Cs2TiGe3O9 (space group P63/m), +1.5% biaxial strain in the (0001) plane by PBE => effective mass of electrons 0.91 m_0
CdGeO2 (space group Pnma) by rev-vdW-DF2 => cell parameter a 6.765 angstrom, lattice constant b 4.639 angstrom, lattice parameter c 7.723 angstrom, volumetric mass density 5.949 g/cm3, ⟨d<sub>NN</sub>⟩ 1.961 angstrom
ZnCdMg<sub>2</sub>S<sub>4</sub> (space group #156), on the lattice of Mg2CdZnSe4 by PET-OMAD-S+D3(BJ) (machine-learned potential) => shear modulus (VRH average) 21.03 GPa, aggregate Young's modulus Y (VRH) 52.65 GPa, second-order elastic constant C<sub>11</sub> 63.79 GPa, second-order elastic constant C<sub>12</sub> 22.80 GPa, second-order elastic constant C<sub>13</sub> 17.84 GPa, second-order elastic constant C<sub>33</sub> 73.53 GPa
ZrWMoC2 (space group R3m) by PBE => formation energy -0.20 eV per atom
InAs (space group #123), on the lattice of InSb by r2SCAN => theoretical band gap 0.00 eV [lab value: unstrained InAs (zincblende, F-43m): band gap = 0.36 eV (300 K, direct)]
VTiSi<sub>4</sub> (space group #13), +2% uniaxial strain along [100] by LDA => near-Fermi-level density of states (DOS, window half-width ≈ 0.4 eV) 0.382 states/eV per atom, strain energy per atom 3.777 meV per atom, uniaxial stress (tension positive) 4.792 GPa
NbTaGe<sub>2</sub>Si<sub>4</sub> (space group #47), at 2.5 GPa by PBEsol => near-Fermi-level density of states (DOS, window half-width ≈ 0.2 eV) 0.395 states/eV per atom
GeSe, sheet, +0.75% biaxial strain in its plane by LDA (remark: without LO-TO splitting) => highest phonon wavenumber at q = 0 (without LO–TO splitting) 246 cm^-1
HgZn2S2Se (space group P3m1) by PBE => effective mass of electrons 0.08 m_0
TiIrSi2 (space group P21/m), +2% biaxial strain in the (001) plane by PBE => near-Fermi-level density of states (DOS, window half-width ≈ 0.2 eV) 0.509 states/eV per atom
TaAgCs<sub>2</sub>S<sub>4</sub> (space group #70), +2% uniaxial strain along [001] by MACE-MPA-0 (machine-learned potential) => V/N 34.8 Å³/atom [lab value: unstrained TaAgCs2S4 (Fddd): volume = 32.40 Å³/atom (diffraction)]
ZrSiO<sub>4</sub> (space group #216) by PBE => formation energy -3.00 eV per atom [lab value: ZrSiO4 (phase not stated): formation enthalpy = -2033.4 kJ/mol (298 K)]